vdW-DF3-opt2 run on Bi₃ClO₄ (space group C2/c, no. 15) finished: cell parameter a = 19.257 Å, unit-cell edge length b = 5.683 Å, c = 5.691 Å, ∠(a, c) = 107.11 °
an optimally tuned hybrid run on As₂K₃S₈Sm (space group C2/c, no. 15), using the r2SCAN-rVV10 relaxed structure (remark: 4f levels left out) finished: calculated direct gap Eg^dir = 3.92 eV [lab value: band gap 2.2 eV (UV/vis/NIR spectroscopy)]
BLYP run on YAB (Al₃B₄O₁₂Y) finished: single-crystal elastic constant C33 = 247 GPa, single-crystal elastic constant C44 = 65.7 GPa, single-crystal elastic constant C66 = 94.4 GPa [lab value: C33 270.9 GPa (295 K, ultrasonic pulse-echo), C44 74.9 GPa (295 K, ultrasonic pulse-echo)]
r2SCAN+D4 run on rock-salt NV (space group Fm3̄m, no. 225) finished: calculated band gap = 0.0 eV [lab value: band gap 0 eV (NaCl type, a metal, no gap)]
PBE+D3 run on orthorhombic BeN₂Si finished: cell parameter a = 4.962 Å, unit-cell edge length b = 5.726 Å, c = 4.663 Å [lab value: a = 2.869, c = 4.668 Å (mean value; basic cell, superstructure ignored, on the paper's own axes)]
BEEF-vdW run on Heusler Cu₂InMn finished: spin magnetic moment μS on the manganese atom = 3.83 μ_B
vdW-DF2 run on Ba3InS4Cl (space group I4/mcm) finished: atomic volume = 31 Å³ per atom [lab value: volume 27.93 Å³/atom (296 K, diffraction)]
PBE0 run on pyrite-type RhSe₂ finished: spin magnetic moment μS on the rhodium atom = 0.55 μ_B
r2SCANh run on IrSi₃ (space group P6₃mc, no. 186) finished: formation energy from the elements = 0.1 eV/atom
PBE+D3 run on C₂NiY (space group Amm2, no. 38) finished: atomic volume = 12 Å³ per atom
GGA-PBEsol run on columbite MnNb₂O₆ finished: cell parameter a = 14.253 Å, unit-cell edge length b = 5.715 Å, c = 5.043 Å [lab value: a = 14.424, b = 5.761, c = 5.084 Å (diffraction, on the paper's own axes)]
r2SCAN+rVV10 run on CsCl-type BrCs finished: single-crystal elastic constant C33 = 33.5 GPa, single-crystal elastic constant C44 = 10.9 GPa, single-crystal elastic constant C66 = 10.9 GPa [lab value: C44 7.6 GPa (300 K)]
rev-vdW-DF2 run on Pt finished: compression modulus = 263 GPa [lab value: bulk modulus 278 GPa (compressibility)]
mBJ run on monoclinic Bi₂O₃, r²SCAN-relaxed geometry finished: calculated direct gap Eg^dir = 3.47 eV [lab value: Bi2O3 (β, tetragonal, P-421c): band gap 2.58 eV]
r2SCAN meta-GGA run on carobbiite (FK), using r2SCAN+D4 cell and atomic positions finished: ε∞ = 1.94 [lab value: electronic permittivity 1.85]
HSEsol run on chalcopyrite AgGaSe₂ finished: formation energy from the elements = -0.6 eV/atom [lab value: formation enthalpy -239.4 kJ/mol, or -0.6203 eV/atom (298 K, EMF)]
PBE0 run on Ga₂Ru (space group Fddd, no. 70) finished: calculated direct gap Eg^dir = 2.10 eV
HSE06 hybrid DFT run on crednerite (CuMnO₂) finished: cell parameter a = 5.680 Å, unit-cell edge length b = 2.875 Å, c = 5.876 Å, ∠(a, c) = 104.09 ° [lab value: a = 5.592, b = 2.883, c = 5.892 Å (on the paper's own axes)]
r2SCAN meta-GGA run on Pb2(VO)3(SeO3)5 (space group Pnma) finished: spin magnetic moment μS on the vanadium atom = 0.70 μ_B
HSE06 hybrid DFT run on Hf₂La₂O₇ pyrochlore (remark: without LO-TO splitting) finished: highest-frequency Γ mode without LO–TO splitting = 761 cm^-1 [lab value: highest zone-centre phonon 755 cm⁻¹ (pyrochlore, powder, highest Raman-active mode, F2g, Raman spectroscopy)]
PET-OMAD, harmonic, on a structure that the potential relaxed and DFT didn't run on chalcostibite CuSbS2 (space group Pnma) (remark: without LO-TO splitting) finished: highest-frequency Γ mode without LO–TO splitting = 341 cm^-1 [lab value: CuSbS2 (orthorhombic chalcostibite, Pnma): highest zone-centre phonon 332 cm⁻¹ (film, Raman spectroscopy)]
GGA-PBE run on spinel Cr₂HgS₄ finished: atomic volume = 20 Å³ per atom
rVV10 run on cubic NiS₂ finished: spin magnetic moment μS on the nickel atom = 0.76 μ_B [lab value: ordered moment 1.17 μB (for Ni, 4.2 K, neutron powder diffraction)]
BLYP run on Si₂Zr (space group Cmcm, no. 63) finished: compression modulus = 108 GPa